{"compound": "V5Si2C", "space_group": "No. 140", "method": "PBE", "V/N [A^3/atom]": 11.9}
{"compound": "HfSiC2", "space_group": "No. 156", "method": "PBE", "V/N [A^3/atom]": 13.4}
{"compound": "Al7Ge2Si7", "space_group": "P3m1", "method": "r2SCAN", "V/N [A^3/atom]": 22.3}
{"compound": "CsYGa4H4", "space_group": "No. 10", "method": "PBEsol", "V/N [A^3/atom]": 15.7}
{"compound": "metacinnabar (mercury(II) sulfide)", "experimental value": "volume 25.05 Å³/atom (diffraction)", "method": "r2SCAN", "V/N [A^3/atom]": 26.2}
{"compound": "Ni8GeSi7", "space_group": "Cm", "system": "-0.8% biaxial strain in the (001) plane", "method": "PBEsol", "V/N [A^3/atom]": 11.9}
{"compound": "BN", "space_group": "P-6m2", "system": "started as P-6m2", "experimental value": "BN (F-43m): volume 5.91 Å³/atom (diffraction)", "method": "rev-vdW-DF2", "V/N [A^3/atom]": 8.8}
{"compound": "Mo3WS5Se3", "space_group": "No. 156", "system": "+0.8% equibiaxial strain in (0001)", "method": "GFN1-xTB (tight binding)", "remark": "doubtful: it relaxed to a cell whose proportions differ from the given one's by over 8%", "V/N [A^3/atom]": 18.4}
{"compound": "TiVWGe6", "space_group": "No. 3", "system": "-2.4% axial strain in the [010] direction", "method": "MACE-MPA-0 (machine-learned potential)", "V/N [A^3/atom]": 15.2}
{"compound": "BaMnS3", "space_group": "No. 194", "system": "FM state", "method": "PBE", "V/N [A^3/atom]": 22.4}
{"compound": "CoCuAl", "space_group": "No. 156", "method": "PBEsol", "V/N [A^3/atom]": 11.9}
{"compound": "Pb3Si2C3", "space_group": "No. 6", "method": "PET-MAD-S 1.6 (machine-learned potential)", "V/N [A^3/atom]": 21.7}